Calculated properties

- In7As3Sb4 (space group Cm): r2SCAN+D4 (remark: doubtful: it includes the strain energy of another functional's geometry) heat of formation -0.27 eV per atom
- PtNi3Ge4 (space group Pm): r2SCAN+rVV10 electronic density of states near the Fermi level (within about 0.2 eV) 0.306 states/eV per atom
- SnSi6C7 (space group R3m), (0001) plane strained biaxially by +2%, remaining dimensions unchanged: r2SCAN meta-GGA hole conductivity effective mass (directional harmonic mean) 0.614 mₑ, total energy per atom referenced to zero strain 14.63 meV per atom, half-trace of the in-plane stress tensor (compression negative) 10.22 GPa
- Mg14ZnGa (space group Amm2): DFT (PBE) theoretical density 2.264 g cm⁻³, mean distance to the closest neighbouring atom 3.052 angstrom, a 10.08 angstrom, length of lattice vector b 6.359 angstrom, lattice constant c 10.88 angstrom, mean Ga-site bond distance (CN = 12) 3.092 angstrom
- Ca2Pb3SnSb2 (space group P-4m2), [110]–[001] shear strain: +2.25%: DFT (PBE) mean distance to the closest neighbouring atom 3.394 angstrom, shortest center-to-vertex distance in the Sn coordination polyhedron 3.380 angstrom, longest Sn–X distance (X = first-shell neighbor) 3.510 angstrom
- ordered GaP0.5As0.5 (space group P3m1), under biaxial strain of +1.5% in the (0001) plane: r2SCAN meta-GGA theoretical smallest valence-to-conduction band gap at the same k-point 1.222 eV [observed: GaP0.5As0.5 (alloy, F-43m): smallest direct gap 2.04 eV (polycrystal, 1e+17 carriers per cm³, 300 K, electroreflectance)]
- NbWS4 (space group P-6m2): PBE+D3(BJ) (remark: without LO-TO splitting) highest Γ-point phonon frequency 420 cm^-1
- ordered Ga0.25Al0.75N (space group P-4m2), at 15 GPa: r2SCAN meta-GGA volume 10.0 A^3/atom
- β-Li3PO4 (space group Pmn21): HSEsol theoretical band gap 7.63 eV [observed: Li3PO4 (Pnma): optical gap 8.16 eV (single crystal, 293 K, optical absorption edge at K = 100 cm-1)]
- B2 MgLa (space group Pm-3m), -2% biaxial strain in the (001) plane: PET-OMAD-S (machine-learned potential) lowest optical phonon frequency at Γ (imaginary shown as negative) 188.1 cm^-1
- InBPSb (space group R3m): DFT (PBE) lowest optical phonon frequency at Γ (imaginary shown as negative) 64.89 cm^-1
- RhCd2 (space group P4/mmm), under biaxial strain of +1.6% in the (001) plane: DFT (PBEsol) (remark: without LO-TO splitting) highest Γ-point phonon frequency 219 cm^-1
- MgGeO2 (space group P4mm): rev-vdW-DF2 (remark: doubtful) hole conductivity effective mass (directional harmonic mean) 1.648 mₑ
- wurtzite ZnO (space group P63mc), [0001]–[11-20] shear strain: +1.8%: DFT (PBE) (remark: doubtful) average electronic part of the relative permittivity 5.747, mean long-wavelength refractive index 2.397 [observed: unstrained ZnO (P63mc): refractive index 2.01 (at 633 nm); unstrained ZnO (wurtzite, P63mc): electronic permittivity 3.75]
- NaInSTe (space group I212121): DFT (PBEsol) volume 30.5 A^3/atom
- rutile MnF2 (space group P42/mnm): DFT-LDA largest local spin magnetic moment μ_spin 4.440 μ_B [observed: ordered moment 5 μB (rutile, for Mn)]
- Cu (space group Fm-3m): DFT (PBEsol) S-wave velocity of the polycrystalline material 2.512 km/s, Debye temperature from elastic wave velocities 373.7 K [observed: transverse speed of sound 2270 m/s (298 K, rolled), Debye temperature 315 K (fcc)]
- CdHgTe2 (space group P3m1), at 2 GPa: Stillinger-Weber (force field) volume 32.4 A^3/atom
- ordered Zr0.5Ti0.5O2 (space group Pc): SCAN (remark: doubtful: it includes the strain energy of another functional's geometry) heat of formation -3.62 eV per atom [observed: ZrTiO4 (alloy, Pbcn): formation enthalpy -2024 kJ/mol (298.15 K, oxide-melt solution calorimetry)]
- AlBNP (space group P3m1), under biaxial strain of -3% in the (0001) plane: DFT (PBEsol) me* 0.41 mₑ
- Ta2WSi3 (space group Cmcm): r2SCAN+D3(BJ) electronic density of states near the Fermi level (within about 0.4 eV) 0.542 states/eV per atom
- NiCuSn2 (space group Pmma): RPBE volume 18.9 A^3/atom
- TiMoGe2 (space group P-6m2), under biaxial strain of +1.6% in the (0001) plane: SevenNet-l3i5 (machine-learned potential) total energy per atom referenced to zero strain 3.339 meV per atom, half-trace of the in-plane stress tensor (compression negative) 1.934 GPa
- Ge4Si3C (space group Cm), under biaxial strain of -3.6% in the (001) plane: r2SCAN meta-GGA a 13.32 angstrom, length of lattice vector b 3.622 angstrom, lattice constant c 6.508 angstrom, theoretical density 4.519 g cm⁻³, mean distance to the closest neighbouring atom 2.147 angstrom, shortest center-to-vertex distance in the Si coordination polyhedron 1.930 angstrom